Computed values

Task: estimate the DFT (LDA) result for InScYN3 in P3m1, no. 156.
Answer: GH 112.0 GPa, aggregate Young's modulus Y (VRH) 282.6 GPa, elastic stiffness coefficient c11 374.5 GPa, elastic stiffness coefficient c12 120.5 GPa and elastic stiffness coefficient c13 108.2 GPa

Q: What does MACE-MPA-0 (machine-learned potential) give for NiZr3Si4 in Pm, no. 6?
A: The GH is 54.66 GPa and the aggregate Young's modulus Y (VRH) is 143.1 GPa.

Q: What does DFT (LDA) give for Al3YO6 in R3, no. 146?
A: The GH is 113.0 GPa, the aggregate Young's modulus Y (VRH) is 287.3 GPa, the elastic stiffness coefficient c11 is 405.4 GPa, the elastic stiffness coefficient c12 is 169.7 GPa and the elastic stiffness coefficient c13 is 107.3 GPa.

Task: estimate the PET-OMat-S (machine-learned potential) result for Ga7P3Sb4 in R3m.
Answer: GH 31.74 GPa, aggregate Young's modulus Y (VRH) 79.32 GPa, elastic stiffness coefficient c11 97.96 GPa, elastic stiffness coefficient c12 32.12 GPa, elastic stiffness coefficient c13 25.58 GPa and elastic stiffness coefficient c33 113.1 GPa

Task: estimate the GFN1-xTB (tight binding) result for ordered Sn0.6Ge0.3Si0.1 in R3m, no. 160.
Answer: GH 14.79 GPa, aggregate Young's modulus Y (VRH) 40.87 GPa, elastic stiffness coefficient c11 78.79 GPa, elastic stiffness coefficient c12 48.22 GPa, elastic stiffness coefficient c13 42.86 GPa and elastic stiffness coefficient c33 91.67 GPa

Q: What does MACE-MPA-0 (machine-learned potential) give for ZrLa2CaO6 in P21/c, no. 14?
A: The GH is 57.20 GPa and the aggregate Young's modulus Y (VRH) is 149.2 GPa.

Task: estimate the rigid-ion Morse (force field) result for rutile stannic oxide in P42/mnm, no. 136.
Answer: GH 116.7 GPa, aggregate Young's modulus Y (VRH) 296.1 GPa, elastic stiffness coefficient c11 302.1 GPa, elastic stiffness coefficient c12 188.1 GPa, elastic stiffness coefficient c13 131.4 GPa and elastic stiffness coefficient c33 421.6 GPa
Measurements on it find a shear modulus of 101.7 GPa, a Young's modulus of 263 GPa (298 K), a C11 of 261.7 GPa (single crystal), a C12 of 177.2 GPa (cassiterite (rutile structure), 298 K), a C13 of 155.5 GPa (cassiterite (rutile structure), 298 K) and a C33 of 449.6 GPa (cassiterite (rutile structure), 298 K).

Q: What does PET-OMat-S (machine-learned potential) give for Ga6InN7 in R-3m?
A: The GH is 119.3 GPa, the aggregate Young's modulus Y (VRH) is 296.0 GPa, the elastic stiffness coefficient c11 is 383.1 GPa, the elastic stiffness coefficient c12 is 118.1 GPa, the elastic stiffness coefficient c13 is 69.19 GPa and the elastic stiffness coefficient c33 is 429.9 GPa.

Q: What does PET-OMat-S (machine-learned potential) give for TiCrAlC in P63mc?
A: The GH is 108.6 GPa, the aggregate Young's modulus Y (VRH) is 259.1 GPa, the elastic stiffness coefficient c11 is 274.9 GPa, the elastic stiffness coefficient c12 is 55.96 GPa, the elastic stiffness coefficient c13 is 85.65 GPa and the elastic stiffness coefficient c33 is 262.2 GPa.

Q: What does PET-OMAD-S (machine-learned potential) give for Bi5Sb3S12 in Pm, no. 6?
A: The GH is 19.13 GPa, the aggregate Young's modulus Y (VRH) is 48.19 GPa, the isotropic Poisson ratio (VRH) is 0.259, the polycrystalline P-wave velocity is 3.074 km/s, the isotropic aggregate VS is 1.752 km/s and the θD from elastic constants is 201.2 K.

Task: estimate the MACE-MPA-0+D3(BJ) (machine-learned potential) result for SnAl2ZnO6 in P-3m1, no. 164.
Answer: GH 62.42 GPa, aggregate Young's modulus Y (VRH) 161.3 GPa, elastic stiffness coefficient c11 282.9 GPa, elastic stiffness coefficient c12 125.8 GPa, elastic stiffness coefficient c13 77.26 GPa and elastic stiffness coefficient c33 137.8 GPa

Task: estimate the SevenNet-0 (machine-learned potential) result for Cu3Au-type Pd3Mn.
Answer: GH 36.91 GPa, aggregate Young's modulus Y (VRH) 97.65 GPa, elastic stiffness coefficient c11 115.8 GPa, elastic stiffness coefficient c12 79.89 GPa and elastic stiffness coefficient c44 59.52 GPa

Task: estimate the DFT (r2SCAN) result for indium(III) nitride (InN) in P63/mmc, no. 194.
Answer: GH 47.77 GPa, aggregate Young's modulus Y (VRH) 131.2 GPa, ΔE relative to the WZ phase 354.9 meV/atom and isotropic Poisson ratio (VRH) 0.373

Task: estimate the DFT (LDA) result for Ga3PAs2 in P3m1, no. 156.
Answer: GH 48.74 GPa, aggregate Young's modulus Y (VRH) 121.3 GPa, elastic stiffness coefficient c11 152.6 GPa, elastic stiffness coefficient c12 46.99 GPa and elastic stiffness coefficient c13 37.78 GPa

Q: What does r2SCAN+rVV10 give for Si in Ia-3 (remark: doubtful)?
A: The GH is 73.09 GPa, the aggregate Young's modulus Y (VRH) is 174.2 GPa, the elastic stiffness coefficient c11 is 193.3 GPa, the elastic stiffness coefficient c12 is 44.53 GPa, the elastic stiffness coefficient c44 is 72.23 GPa and the isotropic Poisson ratio (VRH) is 0.192.
Measurements on Si (Fd-3m) find a shear modulus of 68.9 GPa, a Young's modulus of 179 GPa (single crystal, 298 K, whisker) and a Poisson's ratio of 0.27 (298 K).

Task: estimate the MACE-MPA-0 (machine-learned potential) result for Zn2NiLa in Cmmm, no. 65.
Answer: GH 20.74 GPa, aggregate Young's modulus Y (VRH) 55.78 GPa, isotropic Poisson ratio (VRH) 0.344, polycrystalline P-wave velocity 3.580 km/s, isotropic aggregate VS 1.743 km/s and θD from elastic constants 214.9 K